With HSE06, we obtain for wurtzite ZnO with Ce on 2.08% of the cation sites and compensating vacancies on 2.08% of the cation sites (stress-free, one quasi-random Zn46CeO48 cell) (remark: not checked against measurements) a squared thickness-mode coupling factor k_t² of 7.0 %.
Calculations on a sulfur-on-oxygen substitution complexed with a tin-on-hafnium substitution in monoclinic hafnium oxide (S = 1/2 center of charge -1 and roughly C1 symmetry, on the O site coordinated by 3 Hf at 2.08 Å on average) with HSE06 (remark: this charge is never the stable one) yield a total net spin on hafnium atoms of 0.10 electrons, a total net spin on oxygen atoms of 0.39 electrons, a total net spin on sulfur atoms of 0.15 electrons and a total net spin on tin atoms of 0.35 electrons.
With HSE06-D3(BJ)//r²SCAN+rVV10 with a ωB97M-V cluster correction, we obtain for the etch step (*Si)3SiH + Br(g) → (*Si)3Si• + HBr(g) (Br• taking H) on Si(111), with one H on each top Si atom (1.15 nm² cell) (remark: r2SCAN+rVV10 missed its lab check on barriers; a barrierless path may exist; semilocal DFT tends to lower or remove radicals' barriers; the saddle may be that of another motion; without the halogen atom's spin-orbit coupling) a barrier height relative to the separated reactants of -0.46 eV.
With PBEsol ΔSCF on r²SCAN+rVV10 geometries, we obtain for a Cl atom (in ClMoO2; bonded to Mo) of reacted MoO2Cl2 (split into ClMoO2 (on Ni) and Cl (on Ni)) on clean (111) surface of nickel (coverage 1.20 × 10¹⁴ cm⁻²) (remark: its lab check passed, but had no case like this; other products may be lower) a BE(Cl 2p3/2) relative to the Fermi edge with single-line experimental calibration of 198.46 eV.
With PBEsol on rescaled r²SCAN geometries, we obtain for a free-standing 0.69 nm thick (100) film of Al2Sc (Fd-3m) (7 atomic layers, both faces Al-terminated) (remark: the relaxation wasn't fully converged; functionals differ widely on its moments) a DOS at E_F of 1.18 states/(eV atom).
Calculations on a free-standing 6-cation-layer film of hexagonal P-3m1 La2O3 with (0001) faces (indexed on a 3.9 × 3.9 × 6.1 Å cell, 2×2 supercell, clean, 1 Lu substituting for La per 53 Å² cell in the second cation layer) with r²SCAN+rVV10 (remark: not checked against measurements; the k-mesh can miss a band edge; 4f levels left out) yield an ionisation potential of the dopant-side surface of 5.55 eV, an ionization potential on the side away from the dopants of 5.49 eV, a χ (dopant-side surface) of 1.41 eV, a far-side electron affinity of 1.36 eV and a calculated band gap E_g (counting any surface states) of 4.13 eV.
With RPBE, we obtain for Ru in place of Ti at the coincidence-lattice heterointerface of C54 TiSi2(001) and Ta-terminated WC-type TaN(0001) (solute density one per 1.38 nm², 7:19 coincidence cell, 4.2° rotation, TaN strained by -1.2% and -1.8%, cell setting with a shortest and c longest) (remark: not checked against measurements; an idealized interface, with no sites tried inside the TaN) an E_seg at the most stable segregation site, relative to a substitutional site in bulk TiSi2 (negative if bound) of -0.71 eV.
Calculations on the recoil ejection of Cl from the surface of rearranged form of bare β-Ga2O3(010), then modified (O replaced by 2 Cl: 0.7 per nm²) (one trajectory with 5.854 eV imparted along the outward normal to the topmost atom, Cl, held to the surface by 2 Cl-Ga bonds, 1.37 nm² surface cell at 0 K) with r²SCAN molecular dynamics yield a maximum restoring force F_max on Cl of 2.22 eV/Å, an upward displacement of the Cl atom at maximum force of 0.70 Å, an off-normal flight angle at the point of Cl escape of 28 deg, an in-plane kinetic energy of Cl on leaving the surface of 0.27 eV, an E_kin of the slab at the instant the ejected Cl clears the surface of 0.30 eV and a displacement of the most displaced slab atom as the chlorine atom clears the surface of 0.73 Å.
With HSE06 (partly with r²SCAN force constants) + T-matrix and Boltzmann transport, we obtain for interstitial Pt in wurtzite AlN (P63mc) (neutral, 1e20 defects/cm³, averaged over directions) (remark: the same calculation in r2SCAN missed its lab check) a κ_L (300 K, massless defect, IFC perturbation only) of 140 W m-1 K-1.
Calculations on Mo(acac)2 + O → Mo(acac) + CH3C(O)2CHC(CH3)O, all adsorbed on Mo(111) (acac: acetylacetonate) with RPBE//rev-vdW-DF2 yield a ΔE‡ from the separately adsorbed reactants of 1.55 eV.
Calculations on dimolybdenum carbide (Mo2C) (Pbcn, orthorhombic) (ζ-Fe2N-type structure (axis setting a < c < b)) with RPBE yield a unit-cell edge length a of 4.763 Å, a unit cell dimension b of 6.086 Å and a cell parameter along the c axis of 5.245 Å. When it is measured, a = 4.731 Å (powder XRD, on the paper's own axes).
With r²SCAN with a full core hole, we obtain for an O atom (neighbours In at 2.15 Å (which has 6 O), In at 2.19 Å (6 O), In at 2.24 Å (6 O), In at 2.56 Å (6 O)) in amorphous In-Ga-Zn oxide (In:Ga:Zn = 3:2:1) (defect-free, quenched sample 3, 1 eV broadening, energy scale calibrated to ZnO's measured peak) (remark: not checked against measurements; a learned potential made the glass) an O K-edge absorption intensity at the top of peak 1 of 2 (as a cross section) of 0.94 Mb and an O K-edge XANES peak height (absolute cross section, 2nd of 2 peaks) of 0.92 Mb.
Calculations on initially clean Ir(111) after adsorption of 11.8 H atoms per nm² (surface unit cell of 0.76 nm²) with r²SCAN+rVV10 (remark: this method missed its lab check on level shifts) yield a work function of 5.56 eV and a ΔWF vs. unmodified surface of -0.09 eV.
Calculations on the aqueous cleavage of the Si-O bond of Si(OH)3-OH by water (helped by F⁻) (explicit solvation by 3 further H2O, 1 mol dm⁻³ etchant, by an associative mechanism) with r²SCAN-D4/SMD//B3LYP-D4 (remark: this method missed its lab check) yield a ΔG of the reactant complex vs. separated reactants (25 °C) of -3.2 kJ mol⁻¹, a free energy of TS1 with respect to the isolated reactants at 25 °C (Si–O formation with 2 H transfers) of 68.5 kJ mol⁻¹, a Gibbs free energy of the first intermediate (adduct) relative to the separated reactants at 25 °C of 51.5 kJ mol⁻¹, a ΔG‡ of TS2 (2 H transfers) measured from the separated reactants at 25 °C of 60.1 kJ mol⁻¹, a Gibbs free energy of the second intermediate (adduct) relative to the separated reactants at 25 °C of 51.6 kJ mol⁻¹ and a G_rel of the 3rd TS (Si-O bond-breaking step, T = 25 °C, zero at isolated reactants) of 57.6 kJ mol⁻¹.
With HSE06-D3(BJ)//r²SCAN+rVV10, we obtain for the etch step (*O)3SiF + Cl2(g) → (*O)2SiClF + *OCl (Cl2 breaking the Si-O back bond) on (10-10) face of α-quartz SiO2 carrying 7.6 vicinal silanol groups per nm² (1.31 nm² supercell) (remark: the reference surface relaxed to a lower form) a calculated electronic band gap of the thin slab prior to the step, with surface states included of 7.33 eV, a highest occupied orbital energy of the initial slab on the absolute vacuum scale of -9.11 eV, a lowest unoccupied level of the slab relative to the vacuum level before reaction of -1.77 eV, a calculated band gap of the thin slab at the transition state, including surface states of 1.74 eV and a calculated E_g of the thin slab with adsorbed products, surface states included of 5.34 eV.
With r²SCAN on r²SCAN+rVV10 geometries, we obtain for a Hf atom (bonded to 4 N, and to 2 Pd of the surface) of intact adsorbed Hf(NMe2)4 on clean (111) surface of palladium (coverage 0.95 × 10¹⁴ cm⁻²) a Bader charge on Hf in the ground state of 2.28 e, a net Bader charge of the core-ionized hafnium atom, core-hole charge included of 2.17 e and an extra electrons in the adsorbate's Bader volumes with the core hole relative to the ground state (overestimate of charge transfer) of 0.89.
Calculations on the reaction MoP(PF3)4* → Mo(PF3)4* + P* on Mo/N-terminated β-Mo2N(001) with r²SCAN+rVV10//rev-vdW-DF2 (remark: the same calculation in rev-vdW-DF2 missed its lab check; a pose with a barely broken bond is lower; only an estimate, as no saddle converged) yield an activation energy from the adsorbed reactant of 0.01 eV.
Calculations on the C2/Rh(100) adsorption system with RPBE//rev-vdW-DF2 (remark: the same calculation in rev-vdW-DF2 missed its lab check) yield a reaction energy of formation from gaseous CH4 and gaseous H2 of 3.78 eV.
With optB88-vdW//rev-vdW-DF2, we obtain for Co(tmeda)Cl2 adsorbed on Si-terminated CoSi2(111) precovered with 8.1 Cl per nm² (1.49 nm² cell, tmeda: tetramethylethylenediamine) (remark: the same calculation in rev-vdW-DF2 missed its lab check on clean surfaces; the surface itself rearranges; an adsorbed state may be short-lived; the clean surface was searched harder than the layer; it binds differently on the clean surface) an E_ads − E_ads(clean surface), positive if weaker of 1.21 eV.
Calculations on near-interfacial V_O defect with one H atom added, a-HfO2 on a-InGaZnO4 (z = 2.0 Å into amorphous InGaZnO4, with z = 0 at interface 2) with TASK (remark: one site in one model; the glass itself may hold the carrier; the passivant doesn't stay bonded at the defect; includes a wider rearrangement of the stack; its depth differs with its charge; the same calculation in HSE06 missed its lab check) yield an ε(+3/+1) − E_VBM, a-InGaZnO4 of 2.05 eV.
With ωB97M-V//ωB97X-D3(BJ) (ωB97X-V for some structures), we obtain for the reactant complex of the gas-phase ligand exchange Mo(N(CH3)2)4 + SiH2I2 → Mo(N(CH3)2)3I + SiH2IN(CH3)2 (singlet) (remark: not checked against measurements) a 298 K enthalpy referenced to the isolated reactants of -45.0 kJ mol⁻¹.
With PBEsol ΔSCF on r²SCAN+rVV10 geometries, we obtain for a C atom (bonded to O and 2 C; one of 2 alike) of intact adsorbed acetylacetone (enol) on hydroxylated α-Al2O3(0001) substrate with 5.1 × 10¹⁴ terminal and 5.1 × 10¹⁴ bridging OH groups per cm² (coverage 0.73 × 10¹⁴ cm⁻²) (remark: not checked against measurements; a bond of the surface opens; less sure, as electrons probably drifted into a level that the hole pulls down) a C 1s BE shift vs. C bound to O and 2 C in Hacac vapor, r(C–O) 1.25 Å, r(C–C) 1.43–1.50 Å of 0.67 eV.
Calculations on the 8-formula-unit SrTiO3 perovskite supercell with 4 Ba substituted for Sr and 4 Hf for Ti (one SQS, cell shape and volume relaxed to zero stress, space group Cc) with r²SCAN+rVV10 (remark: not checked against measurements) yield an O-projected weight of the valence band edge of 0.97, a Ti weight at the conduction band minimum (CBM) of 0.82, an O weight at the conduction band minimum (CBM) of 0.08 and a Hf weight at the conduction band minimum (CBM) of 0.07.
Calculations on the etch step (*GeH)(*Si)2Si(OH) + HF(g) + HF(g) → (*GeH)(*Si)SiF(OH) + *SiH + HF(g) (HF breaking the Si-Si back bond, with a second HF as the proton's relay) on Si0.5Ge0.5(100) with Si–OH and Ge–H on every dimer, alternating between the two sides of the row (initial d(Si–O) = 1.66 Å, d(Si–Si) = 2.35 and 2.36 Å, d(Si–Ge) = 2.47 Å at the reacting Si, 2.35 Å bond cleaved, 1.22 nm² supercell) with HSE06-D3(BJ)//r²SCAN+rVV10 (remark: its k-points omit Γ, so the gap may be too wide; one random arrangement of the alloy) yield a calculated electronic band gap of the thin slab prior to the step, with surface states included of 1.89 eV, a highest occupied orbital energy of the initial slab on the absolute vacuum scale of -4.99 eV, a lowest unoccupied level of the slab relative to the vacuum level before reaction of -3.10 eV, a calculated HOMO–LUMO gap of the thin slab after the step (including surface states, any gaseous product removed) of 2.05 eV, a highest occupied energy level of the slab relative to vacuum after the reaction step and removal of any gaseous product of -5.22 eV and a lowest unoccupied eigenvalue of the reacted slab, referenced to the vacuum level, with no gas-phase products present of -3.17 eV.